Within r²SCANh, triclinic ICl3 [P-1, no. 2] is found to have a calculated band gap of 2.70 eV. triclinic C14H14N4O6 [P-1, no. 2] was studied in r²SCAN+D3(BJ), where its volume equals 8.7 Å³/atom. In the lab, C14H14N4O6 (P-1) shows a volume of 8.87 Å³/atom (100 K, diffraction). Within PET-OMat-S (machine-learned potential), triclinic Y2Ag2MgGa2 [P1, no. 1] (P1 ordering) is found to have a transverse speed of sound in a polycrystal of 2.030 km/s and an elastic Debye temperature of 244.0 K. Within rVV10, triclinic C12H14N4O6Zn [P-1, no. 2] (remark: doubtful) is found to have a hole mass (harmonic mean over directions) of 3.094 m_e. Within HSE06 hybrid DFT, tetragonal KAlSe2 [I-42d, no. 122] (2 GPa) is found to have a calculated smallest direct gap of 3.801 eV. Cu3Li [Pm-3m] was studied in WC, where its density of states within about 0.2 eV of the Fermi level equals 0.323 states/eV per atom. Zr2MgN [Cmcm] was studied in HSE06 hybrid DFT, where its density of states within about 0.2 eV of the Fermi level equals 0.383 states/eV per atom. CsPtO6I [P312] was studied in MACE-MPA-0 (machine-learned potential), where its bulk modulus equals 29 GPa. orthorhombic CaPb2Hf3O9 [Cmmm, no. 65] was studied in MACE-MPA-0 (machine-learned potential), where its lowest optical phonon at the zone centre (negative if imaginary) equals -147.3 cm⁻¹. orthorhombic Ni3GeS4 [Amm2, no. 38] was studied in DFT (PBEsol), where its volume equals 16.3 Å³/atom. Within r²SCAN+D3(BJ), trigonal Ti2VSSe5 [P3m1, no. 156] (sheared by +4.5% between the [11-20] and [1-100] axes) is found to have a density of states within about 0.2 eV of the Fermi level of 0.285 states/eV per atom, a spin polarisation near the Fermi level of 33.28 % and a largest spin moment on one atom of 1.381 μB. tetragonal NbNi8 [I4/mmm, no. 139] was studied in DFT (PBEsol), where its density of states within about 0.2 eV of the Fermi level equals 1.264 states/eV per atom, its spin polarisation near the Fermi level equals -25.11 % and its largest spin moment on one atom equals 0.170 μB.